DFT results

Formula & Symmetry & System & Method & Remark & VBM depth below vacuum [eV] & experiment \\
\hline
ferroelectric NaNO$_{2}$ & - & (110) facet, 8.9 Å thin film & DFT (PBE) & - & 5.61 & - \\
Mg2Pb & Fm-3m & (110) surface, 19.6 Å film & DFT (PBE) & - & 3.67 & - \\
Cd$_{3}$S$_{2}$Se & P3m1 & (11-20) facet, 8.5 Å thin film & rev-vdW-DF2 & - & 6.06 & - \\
ordered Ba$_{0.5}$Sr$_{0.5}$ZrO$_{3}$ & I-42m & (100) facet, 5.9 Å thin film & DFT (PBE) & - & 4.97 & - \\
wurtzite Si$_{0.5}$Ge$_{0.5}$ & - & (10-10) facet, film thickness: 10.2 Å, termination: H & DFT (PBEsol) & - & 4.38 & - \\
SnBiSbTe$_{4}$ & R3m & 2D form, 1-layer & rev-vdW-DF2 & doubtful & 5.18 & - \\
4H-SnS$_{2}$ & P6$_{3}$mc & 2D form, number of layers: 4 & DFT (LDA) & doubtful & 6.69 & SnS2 (P-3m1): ionisation energy = 6.44 eV (single crystal, 300 K, slight surface contamination, possible band bending, XPS) \\
Sb$_{2}$Se$_{2}$Te & R-3m & 2D form, 1-layer & PBEsol+D3 & - & 5.40 & - \\
Ba$_{2}$BiTaO$_{6}$ & C2/m & (010) facet, 6.0 Å thin film & DFT (PBEsol) & - & 5.32 & - \\
SnSi$_{2}$Ge$_{3}$ & P3m1 & (11-20) facet, film thickness: 6.1 Å, termination: H & DFT (LDA) & - & 4.78 & - \\
ordered Mg$_{0.5}$Zn$_{0.5}$O & P3m1 & (11-20) facet, 9.9 Å thin film & PBE+D3(BJ) & - & 5.78 & - \\
lonsdaleite Si & - & (0001) facet, film thickness: 12.7 Å, termination: H & SCAN & - & 4.79 & - \\
WO2Br2 & Pmma & sheet, 2 layers & HSE06@PBE & - & 7.50 & - \\
ZnSiN$_{2}$ & R3m & (11-20) facet, 6.1 Å thin film & PBEsol+D3(BJ) & - & 5.72 & - \\
β-BaZn$_{2}$As$_{2}$ & - & (101) facet, 7.8 Å thin film & DFT (PBEsol) & - & 4.49 & - \\
Ca$_{4}$CTeI$_{2}$ & C2/m & (010) facet, 4.2 Å thin film & DFT (PBEsol) & - & 3.03 & - \\
BaAg$_{2}$TiSe$_{4}$ & I222 & (001) facet, 12.6 Å thin film & DFT (LDA) & - & 5.24 & - \\
Al$_{3}$NPSb & Cm & (010) facet, 3.6 Å thin film & DFT (PBEsol) & - & 5.59 & - \\
CaGaGeH & P3m1 & (11-20) surface, 6.2 Å film & PBE0@PBE & - & 4.59 & - \\
BaGeF6 & R-3m & (11-20) surface, 7.5 Å film & DFT (PBE) & - & 9.08 & - \\
MoSeTe & Pnma & sheet, 1 layer & r²SCAN+D3(BJ) & - & 5.18 & - \\
β-TaNO & - & (001) facet, 5.2 Å thin film & DFT (PBEsol) & - & 6.48 & - \\
PbCdTe$_{2}$ & P6$_{3}$mc & 2D form, 1-layer & hybrid DFT (HSE06) & doubtful & 3.09 & - \\
Al2TeSe & - & sheet & DFT (LDA) & doubtful & 5.56 & - \\
tungstenite (WS$_{2}$) & P6$_{3}$/mmc & 2D form, number of layers: 3 & PW91 & - & 5.28 & WS2 (R3m): ionisation energy = 5.74 eV (film, 1 layer) \\
wurtzite ZnO & - & (10-10) facet, 11.2 Å thin film & DFT (PBEsol) & - & 5.82 & ionisation energy = 7.82 eV ((10-10) face) \\
MgZnSe2 & P3m1 & (11-20) surface, 8.2 Å film & AM05 & - & 6.11 & - \\
MgCu2O3 & Pmmn & (100) surface, 8.1 Å film & DFT (PBE) & - & 4.57 & - \\
GeS2 & - & sheet & DFT (PBE) & - & 5.68 & - \\
Bi3SbTe6 & Cm & sheet, 2 layers & r²SCAN+D4 & doubtful & 4.95 & - \\
GaAlNP & P3m1 & (11-20) facet, 7.0 Å thin film & PBEsol+D3 & - & 5.36 & - \\
ordered Mg$_{0.5}$Zn$_{0.5}$Te & R3m & (11-20) facet, 4.4 Å thin film & DFT (PBEsol) & - & 5.69 & - \\